DFT results

With AM05, we obtain for the vanadium ruthenium cobalt silicide VRuCoSi$_{3}$ [R3m, #160] (+1% biaxial strain parallel to (0001)) a density of states within about 0.2 eV of the Fermi level of 0.755 states/eV per atom.
Calculations on intermetallic SrAgIn [Imm2, #44] (-1.5% biaxial strain parallel to (001)) with PET-OMAD-S (machine-learned potential) (remark: without LO-TO splitting) yield a top optical phonon of 141 cm⁻¹.
Calculations on the potassium mercury lead oxide K$_{2}$HgPbO$_{4}$ [P2/m, #10] with GW (G0W0@r²SCAN) yield a computed smallest direct gap of 1.352 eV.
With PBEsol, we obtain for the rubidium lithium zinc sulfide RbLiZnS$_{2}$ [I$\bar{4}$m2, #119] a volume of 21 Å³ per atom.
Calculations on the magnesium sulfide MgS$_{2}$ [Pa$\bar{3}$, #205] (+2% (001) biaxial strain, out-of-plane dimension fixed) with HSE06 yield a computed band gap of 3.6 eV.
Calculations on ordered Mg$_{0.5}$Hg$_{0.5}$S [P$\bar{4}$m2, #115] with PBEsol yield an elastic constant C13 of 51.97 GPa, an elastic constant C33 of 65.24 GPa, an elastic constant C44 of 24.55 GPa, a Poisson's ratio (Hill average) of 0.370, a longitudinal speed of sound in a polycrystal of 4.016 km/s and a transverse speed of sound in a polycrystal of 1.824 km/s.
With LDA, we obtain for I$_{4}$K$_{2}$Te [I4/mmm, #139] (remark: doubtful) a hole mass (harmonic mean over directions) of 1.811 m_e.
Calculations on PdMn7 [Fm-3m] with HSE06 yield a density of states within about 0.2 eV of the Fermi level of 0.514 states/eV per atom, a spin polarisation near the Fermi level of -63.92 % and a largest spin moment on one atom of 3.606 μB.
With PBEsol, we obtain for Mg$_{3}$SSe$_{2}$ [Immm, #71] a lowest optical phonon at the zone centre (negative if imaginary) of 107.8 cm⁻¹, a mean lattice thermal conductivity at 300 K of 6.316 W/(m K) and a mean lattice thermal conductivity at 300 K with a single isotope of each element of 6.437 W/(m K).
With PBEsol, we obtain for the cesium silver gold selenide CsAgAu$_{2}$Se$_{2}$ [C2/m, #12] a bulk modulus of 12 GPa.
Calculations on TiNi2 [Fd-3m] (-0.8% uniaxial strain along [001]) with WC yield a computed band gap of 0.0 eV.
Calculations on the zinc copper phosphide ZnCuP [P$\bar{6}$2m, #189] with HSE06 yield a density of states within about 0.2 eV of the Fermi level of 0.197 states/eV per atom.
Calculations on AgH$_{2}$I$_{4}$Rb [I222, #23] with PBEsol yield an energy of formation of -0.6 eV per atom.
Calculations on the scandium niobium selenide ScNbSe$_{4}$ [C2/m, #12] with r2SCAN (remark: without LO-TO splitting) yield a top optical phonon of 318 cm⁻¹.
With HSE06, we obtain for A15 GaV$_{3}$ (+3.6% [110]/[001] shear strain) (remark: doubtful: the cell isn't fully relaxed) a lowest optical phonon at the zone centre (negative if imaginary) of -75.92 cm⁻¹.
With r2SCAN, we obtain for RuAl2 [I4/mmm] (+1.5% uniaxial strain along [001]) a lattice constant a of 3.110 Å, a lattice constant c of 8.568 Å, a density of 6.213 g/cm³, a mean distance to the nearest neighbour of 2.582 Å, a shortest distance from Al to its first shell of neighbours of 2.582 Å and a longest distance from Al to its first shell of neighbours of 3.110 Å. Experiment gives unstrained RuAl2 (Fddd) a density of 6.206 g/cm³ (X-ray).
Calculations on intermetallic SrZn [Cmcm, #63] with r2SCAN yield a volume of 31 Å³ per atom.
With r2SCAN, we obtain for defect chalcopyrite Ga$_{2}$MnSe$_{4}$ (-3.6% (001) biaxial strain, out-of-plane dimension fixed) a largest spin moment on one atom of 4.363 μB, an energy relative to the unstrained cell of 18.26 meV/atom and a mean in-plane stress, positive in tension of -3.510 GPa. When unstrained Ga2MnSe4 (I-4) is measured, the ordered moment is 4.8 μB (for Mn, neutron powder diffraction at 4.2 and 3 K).
Calculations on ordered Hf$_{0.5}$Zr$_{0.5}$Hg [P4mm, #99] with WC yield a computed band gap of 0.0 eV.
With r2SCAN, we obtain for intermetallic Mg$_{2}$RhAl$_{2}$In [C2/m, #12] a density of states within about 0.4 eV of the Fermi level of 0.335 states/eV per atom and a highest zone-centre vibration of the computed cell of 423.3 cm⁻¹.
Calculations on the manganese nickel palladium sulfide MnNiPdS$_{6}$ [P312, #149] with rVV10 (remark: not the ground state; doubtful: it relaxed to a cell whose proportions differ from the given one's by over 8%) yield a computed band gap of 0.0 eV.
With PBEsol, we obtain for B2 AlNi (-2% uniaxial deformation along [110]) a lowest optical phonon at the zone centre (negative if imaginary) of 294.7 cm⁻¹.
With B1WC, we obtain for CsOsF6 [R-3m] a computed band gap of 3.2 eV.
With r2SCAN, we obtain for Ag$_{2}$CdSiTe$_{4}$ [I$\bar{4}$2m, #121] a volume of 32 Å³ per atom.
With HSE06, we obtain for Ti2NbSb [P4/mmm] a computed band gap of 0.0 eV.
With PBEsol, we obtain for the rhodium aluminum sulfide RhAl$_{3}$S$_{6}$ [R$\bar{3}$, #148] (-0.8% uniaxial deformation along [0001]) a lowest optical phonon at the zone centre (negative if imaginary) of 142.7 cm⁻¹.
With LDA, we obtain for the iron germanide Fe$_{3}$Ge [Pm$\bar{3}$m, #221] (-2% uniaxial deformation along [111]) a computed band gap of 0.0 eV.
Calculations on ScAlN2 [R-3m] (+3% biaxial strain in the (0001) plane, other dimensions held) with PBEsol yield an energy relative to the unstrained cell of 30.03 meV/atom and a mean in-plane stress, positive in tension of 15.73 GPa.
Calculations on monoclinic FrCs$_{2}$I$_{3}$F$_{6}$ [#12] with r2SCAN yield a volume of 28 Å³ per atom.
Calculations on intermetallic Cu$_{2}$IrHg [P4/mmm, #123] with PET-OMAD-S (machine-learned potential) (remark: without LO-TO splitting) yield a top optical phonon of 212 cm⁻¹.
Calculations on Br$_{2}$Mg$_{2}$Se [P$\bar{3}$m1, #164] with r²SCAN+D3(BJ) yield a lattice constant a of 3.828 Å, a lattice constant c of 9.390 Å, a density of 4.005 g/cm³ and a mean distance to the nearest neighbour of 2.674 Å.
Calculations on Mo$_{2}$NbSe$_{2}$Te$_{4}$ [P3m1, #156] (-3% biaxial strain parallel to (0001)) with rVV10 (remark: without LO-TO splitting) yield a top optical phonon of 290 cm⁻¹.